First-principles data

| compound | space group | case | experiment | functional | remark | result |
|---|---|---|---|---|---|---|
| wurtzite MgTe | - | (0001)-plane biaxial strain: -2.4% | unstrained MgTe (wurtzite, P63mc): a = 4.54, c = 7.39 Å (298 K), density = 3.85 g/cm³ | DFT (PBEsol) | - | lattice constant a 4.453 Å; unit cell dimension c 7.578 Å; ρ 3.878 g cm⁻³; nearest-neighbor distance averaged over all atoms 2.760 Å; d_min(Mg–first shell) 2.760 Å; largest Mg–ligand distance in the first coordination shell 2.784 Å |
| Mn6InSb | P-6m2 | spins ferromagnetic | - | WC | - | net spin moment 1.41 μB/atom |
| HfO8Si2Zr | Pm | - | - | B3LYP | - | calculated Eg (direct) 6.981 eV |
| Cs2F6LiY | Fm-3m | - | - | rev-vdW-DF2 | doubtful | harmonic mean of the directional hole effective masses 1.553 mₑ |
| CdSe4TiZn | I-4 | (001)-plane biaxial strain: +3% | - | DFT (PBEsol) | - | conduction-band effective mass 0.80 mₑ |
| ZrHfO4 | P21/c | -2.25% uniaxial strain along [001] | - | PBE0@PBE | - | calculated band gap Eg 6.45 eV |
| Sr2ZrSnO6 | P4/mmm | - | - | DFT (PBE) | - | mean atomic volume 14.2 A^3/atom |
| GeO6Si2 | C2 | - | - | DFT (PBE) | - | calculated Eg (direct) 4.741 eV |
| MgSn5O6 | Cm | - | - | MACE-MPA-0 (machine-learned potential) | - | wavenumber of the lowest-lying optical phonon at the Brillouin zone centre (negative if imaginary) 42.56 cm^-1 |
| 3C-SiC | F-43m | +3.6% uniaxial strain along [110] | unstrained SiC (β, cubic, F-43m): density = 3.21 g/cm³ (theoretical) | r2SCAN meta-GGA | - | ρ 3.144 g cm⁻³; nearest-neighbor distance averaged over all atoms 1.887 Å; d_min(Si–first shell) 1.887 Å; largest Si–ligand distance in the first coordination shell 1.917 Å; average lateral strain -0.515 % |
| Bi2In5P3 | I-4m2 | lattice parameters set to In5P3Sb2 values | - | DFT (PBE) | doubtful | density of states N(E) averaged over approximately EF ± 0.2 eV 0.029 states/eV per atom |
| ScGaAl2N4 | P3m1 | - | - | DFT (PBE) | - | lattice constant a 3.243 Å; unit cell dimension c 10.45 Å; ρ 3.922 g cm⁻³; nearest-neighbor distance averaged over all atoms 1.943 Å |
| Ba2F12Mn2V | P-1 | - | - | r2SCAN meta-GGA | - | net spin moment 0.65 μB/atom |
| ordered Si0.5Ge0.5 | P3m1 | (0001)-plane biaxial strain: +3.6% | - | PET-OMAD-S (machine-learned potential) | - | mean atomic volume 22.4 A^3/atom |
| CdHgS4Zn2 | P3m1 | - | - | SevenNet-0 (machine-learned potential) | - | mean atomic volume 23.3 A^3/atom |
| Ga2Ni6Y3 | Im-3m | - | - | DFT (PBE) | - | ΔHf -0.55 eV/atom |
| CuPt-ordered InP0.5As0.5 | - | (0001)-plane biaxial strain: +1.5% | - | DFT (PBE) | - | lattice constant a 4.348 Å; unit cell dimension c 20.82 Å; ρ 4.903 g cm⁻³; nearest-neighbor distance averaged over all atoms 2.616 Å; d_min(P–first shell) 2.582 Å; largest P–ligand distance in the first coordination shell 2.632 Å |
| MoSe2Te2W | P3m1 | (0001)-plane biaxial strain: -1.5% | - | DFT-LDA | - | calculated Eg (direct) 1.265 eV |
| CrLi5O8Si2 | C2 | - | - | PBE+U | - | maximum spin magnetic moment on a single atom 2.910 μB |
| IrCu | Pm-3m | - | - | PET-OMAD-S (machine-learned potential) | without LO-TO splitting | maximum zone-center phonon frequency (no LO-TO splitting) 245 cm^-1 |
| O2Si | P212121 | (100)-plane biaxial strain: +0.75% | unstrained O2Si (P212121): volume = 15.57 Å³/atom (diffraction) | Vashishta (force field) | - | mean atomic volume 13.7 A^3/atom |
| bixbyite In2O3 | Ia-3 | - | - | r2SCAN meta-GGA | doubtful: two programs disagree under PBEsol | harmonic mean of the directional hole effective masses 7.220 mₑ |
| GaAlN2 | P3m1 | -1% uniaxial strain along [1-100] | - | DFT (PBEsol) | - | average lateral strain 0.249 % |
| Ti3HfCP3 | R3m | - | - | DFT (PBE) | - | ρ 6.022 g cm⁻³; nearest-neighbor distance averaged over all atoms 2.406 Å; lattice constant a 3.423 Å; unit cell dimension c 34.82 Å; mean distance d_avg of the 6 nearest atoms from the P site 2.523 Å |
| B7InN8 | Cmm2 | - | - | rev-vdW-DF2 | - | mean atomic volume 9.8 A^3/atom |
| MoReSTe3 | P3m1 | - | - | DFT-LDA | doubtful: it includes the strain energy of another functional's geometry | ΔHf -0.18 eV/atom |
| Co3RuSi4 | R3 | +3% shear deformation between [0001] and [1-100] | - | DFT (PBEsol) | - | nearest-neighbor distance averaged over all atoms 2.303 Å; d_min(Si–first shell) 2.275 Å; largest Si–ligand distance in the first coordination shell 2.907 Å |
| ordered Ge0.1Si0.9 | R3m | -0.8% strain applied along the [0001] axis | - | PET-OMAD-S (machine-learned potential) | - | strain energy per atom 0.586 meV per atom; uniaxial stress (+ tensile, − compressive) -1.169 GPa |
| NbO6SnSr2 | I4/m | - | - | MACE-MPA-0 (machine-learned potential) | - | wavenumber of the lowest-lying optical phonon at the Brillouin zone centre (negative if imaginary) -80.49 cm^-1 |
| CdMnZnTe3 | Imm2 | - | - | DFT (PBEsol) | - | net spin moment 0.83 μB/atom |
| MgLa12Fe6 | Immm | - | - | DFT (PBE) | - | mean atomic volume 28.3 A^3/atom |
| YSc2AlN4 | I-4m2 | - | - | DFT (PBEsol) | - | mean atomic volume 11.5 A^3/atom |